Within r²SCAN, the magnesium cadmium mercury telluride MgCdHg<sub>2</sub>Te<sub>4</sub> [#25] (under uniaxial strain of -1.5% in the [001] direction) is found to have a volume of 34.9 Å³/atom.
GaB<sub>2</sub>P<sub>3</sub> [#36] (ε<sub>biax</sub> = +2.4% in the (100) plane) was studied in PBE, where its volume equals 15.0 Å³/atom.
Within PBE, VNbCN [R3m] is found to have a volume of 10.1 Å³/atom.
Within LDA, the scandium indium nitride Sc<sub>4</sub>InN<sub>5</sub> [#166] (ε<sub>biax</sub> = -2% in the (0001) plane) is found to have a volume of 10.9 Å³/atom.
NaVSeS [#187] was studied in LDA, where its volume equals 16.7 Å³/atom.
Within PBEsol, the magnesium cobalt oxide MgCo<sub>3</sub>O<sub>4</sub> [#156] is found to have a volume of 11.2 Å³/atom.
the aluminum telluride Al<sub>4</sub>Te<sub>3</sub> [#166] was studied in PET-OMat-S (machine-learned potential), where its volume equals 24.8 Å³/atom.
TaNbO4 [Pmmm] (+1.2% uniaxial strain along [010]) was studied in PBEsol, where its volume equals 11.8 Å³/atom.
wurtzite cadmium selenide (at a pressure of 4 GPa) was studied in LDA, where its volume equals 25.7 Å³/atom. When CdSe (P63mc) at ambient pressure is measured, the volume is 28.05 Å³/atom (diffraction).
Within r²SCAN, TiHf2O6 [C222] is found to have a volume of 22.8 Å³/atom.
Within r2SCAN+D3(BJ), NbGe<sub>2</sub>Sb [#156] is found to have a volume of 24.3 Å³/atom.
Within PBE+D3(BJ), TiBr4 [C2/c] (-1.2% biaxial strain in the (001) plane) is found to have a volume of 28.5 Å³/atom. When unstrained TiBr4 (Pa-3) is measured, the volume is 35.67 Å³/atom (diffraction).
Within PW91, Na2YTe2F [Cmmm] is found to have a volume of 28.8 Å³/atom.
Within PET-OMAD-S (machine-learned potential), the hafnium zirconium selenide Hf<sub>2</sub>Zr<sub>3</sub>Se<sub>10</sub> [#12] (under uniaxial strain of -0.75% in the [010] direction) is found to have a volume of 21.1 Å³/atom.
Within PBE, PbZr<sub>3</sub>C<sub>2</sub>Ge<sub>2</sub> [#35] is found to have a volume of 22.6 Å³/atom.
Within PET-OMat-S (machine-learned potential), the zirconium niobium nitride ZrNb<sub>2</sub>N<sub>3</sub> [#123] is found to have a volume of 11.4 Å³/atom.